crystal	symmetry	system	measured	theory	remark	result
Fe₄Ni	No. 87	-	Fe0.8Ni0.2 (alloy): saturation moment per atom 2.22 μB	PBEsol	-	net magnetization 2.2 μB/atom
Mg₂In₄AlZnSn₄	No. 23	(010) in-plane biaxial strain of -1.5%	-	HSE06	-	near-Fermi-level density of states (DOS, window half-width ≈ 0.4 eV) 0.312 states/eV per atom; average in-plane normal stress (+ tensile, − compressive) -1.549 GPa
Ag₈Al₃Ga₃	No. 6	Pm ordering, 58% unlike pairs	-	PET-OMat-S (machine-learned potential)	-	configurational energy relative to the ordered Pm structure containing 67% unlike pairs -0.723 meV atom⁻¹
Mn₅Si₃	No. 193	(0001) in-plane biaxial strain of +0.5%	unstrained Mn5Si3 (P63/mcm): volume 12.38 Å³/atom (diffraction)	r2SCAN	-	cell volume per atom 11 A^3/atom
MgCd₂HgTe₄	No. 156	P3m1 ordering, 40% unlike pairs	-	HSE06	doubtful: two programs disagree under PBEsol	theoretical bandgap 1.1 eV
Al₇Sb₅As₂	No. 160	biaxially strained by +2% in the (0001) plane, cell otherwise fixed	-	PET-OMAD-S (machine-learned potential)	-	strain energy Es 8.607 meV atom⁻¹; average in-plane normal stress (+ tensile, − compressive) 2.410 GPa
Sc₅Pt₄Li	No. 123	-	-	r2SCAN	-	near-Fermi-level density of states (DOS, window half-width ≈ 0.2 eV) 0.608 states/eV per atom
Ba3RhC3N3	P63/m	at 8 GPa	-	ωB97X	-	theoretical bandgap 5.2 eV